formula; symmetry; system; lab value; theory; volume [Å³ per atom]
rhombohedral GaInSc2O6; #146; -; -; r2SCAN+D3(BJ); 11.3
tetragonal Mg2NaKAs2; #99; -; -; PBE; 25.7
orthorhombic In4PAs3; #35; +2.4% (100) biaxial strain; -; PET-OMAD-S+D3(BJ) (machine-learned potential); 27.5
α-PbO2-type tin(IV) oxide; #60; -; SnO2 (P42/mnm): volume 11.92 Å³/atom (diffraction); AM05; 12.3
tetragonal TiTaC2; #123; -; -; PET-OMat-S (machine-learned potential); 10.7
orthorhombic AlIn3N2Sb2; #35; at p = 2 GPa; -; rev-vdW-DF2; 22.3
Cu2O; Pn-3m; -; volume 12.96 Å³/atom (diffraction); r2SCAN+rVV10; 12.7
tetragonal TiZrBa2O6; #123; -; -; PBEsol; 13.6
M'-YTaO4; P2/c; -; volume 12.25 Å³/atom (diffraction); MACE-MPA-0 (machine-learned potential); 12.7
tetragonal InGa2PAs2; #119; -; -; PET-OMat-S (machine-learned potential); 24.6
orthorhombic Ti2SrCaO6; #38; -2% (001) biaxial strain; -; r2SCAN; 11.5
rhombohedral WZrLi2O6; #146; -; -; PBE; 11.0
orthorhombic ZnCdH2F2; #65; at p = 15 GPa; -; optB88-vdW; 10.3
β-quartz germanium(IV) oxide; -; at p = 6 GPa; GeO2 (P42/mnm) at ambient pressure: volume 9.26 Å³/atom (diffraction); rigid-ion Morse (force field); 16.3
trigonal Al2LuYO6; #164; +1.6% (0001) biaxial strain; -; MACE-MPA-0+D3(BJ) (machine-learned potential); 11.7
ScInN2; P4/mmm; -; -; PET-MAD-S 1.6 (machine-learned potential); 12.0